Simulation summary

## rutile SnO2 (P42/mnm)
DFT (LDA) results
average volume per atom: 11.7 A^3/atom
measured: volume 11.97 Å³/atom (diffraction)

## ordered Mg₀.₅Zn₀.₅O (P3m1, trigonal), +1.5% uniaxial strain along [0001]
rigid-ion Morse (force field) results
average volume per atom: 11.9 A^3/atom

## SrZnSbF (P4/nmm, tetragonal)
DFT (PBE) results
average volume per atom: 22.3 A^3/atom

## rock-salt magnesium oxide, -1.5% biaxial strain in the (001) plane
vdW-DF-cx results
average volume per atom: 9.4 A^3/atom
measured: unstrained MgO (Fm-3m): volume 9.31 Å³/atom (296 K, diffraction)

## wurtzite cadmium selenide (P6₃mc, hexagonal), at 1 GPa
DFT (PBE) results
average volume per atom: 29.4 A^3/atom
measured: CdSe (P63mc) at ambient pressure: volume 28.05 Å³/atom (diffraction)

## TaGe (P63/mmc)
PET-OMAD-S (machine-learned potential) results
average volume per atom: 21.3 A^3/atom

## SiGe (P-3m1)
DFT (PBEsol) results
average volume per atom: 21.3 A^3/atom

## ordered Mg₀.₅Zn₀.₅S₀.₅Se₀.₅ (P3m1, trigonal)
DFT (LDA) results
average volume per atom: 21.6 A^3/atom

## Al₂GaN₃ (Immm, orthorhombic)
MACE-MPA-0 (machine-learned potential) results
average volume per atom: 8.8 A^3/atom

## Ti2Ga (P63/mmc), -4.5% biaxial strain in the (0001) plane
DFT (r2SCAN) results
average volume per atom: 14.9 A^3/atom
measured: unstrained Ti2Ga (P63/mmc): volume 16.15 Å³/atom (diffraction)

## fluorite-type cobalt disilicide, -3% uniaxial strain along [001]
DFT (r2SCAN) results
average volume per atom: 12.4 A^3/atom
measured: unstrained CoSi2 (Fm-3m): volume 12.87 Å³/atom (diffraction)

## breithauptite (nickel antimonide) (P6₃/mmc, hexagonal)
DFT (r2SCAN) results
average volume per atom: 17.1 A^3/atom
measured: volume 17.22 Å³/atom (diffraction)

## antiperovskite Ti₃AlC
rev-vdW-DF2 results
average volume per atom: 14.4 A^3/atom

## wurtzite zinc sulfide, -2% biaxial strain in the (0001) plane
DFT (PBEsol) results
average volume per atom: 18.7 A^3/atom
measured: unstrained ZnS (P63mc): volume 19.81 Å³/atom (diffraction)

## Co2HfSi2 (I4/mmm)
DFT (LDA) results
average volume per atom: 12.6 A^3/atom

## graphite (carbon) (P6₃/mmc, hexagonal), -4.5% uniaxial strain along [11-20]
GFN1-xTB (tight binding) results
average volume per atom: 8.3 A^3/atom
measured: unstrained C (P63/mmc): volume 8.82 Å³/atom (diffraction)

## ordered W₀.₅Mo₀.₅Ge₂ (P4/mmm, tetragonal)
DFT (PBE) results
average volume per atom: 15.6 A^3/atom

## tetragonal lead titanate
DFT (PBEsol) results
average volume per atom: 12.7 A^3/atom
measured: volume 12.67 Å³/atom (158 K, diffraction)

## InB₂N₂P (P3m1, trigonal)
DFT (PBEsol) results
average volume per atom: 11.0 A^3/atom

## HfVNb2N4 (P-6m2)
DFT (PBEsol) results
average volume per atom: 10.2 A^3/atom

## L11 PtCu (R-3m)
DFT (LDA) results
average volume per atom: 13.0 A^3/atom

## alpha-magnesium bismuthide (P-3m1, trigonal)
DFT (LDA) results
average volume per atom: 27.3 A^3/atom

## TiMoN₂ (P6₃/mmc, hexagonal)
BLYP results
average volume per atom: 10.3 A^3/atom

## rock-salt scandium arsenide (Fm-3m, cubic), at 8 GPa
DFT (PBEsol) results
average volume per atom: 18.4 A^3/atom
measured: ScAs (Fm-3m) at ambient pressure: volume 20.39 Å³/atom (diffraction)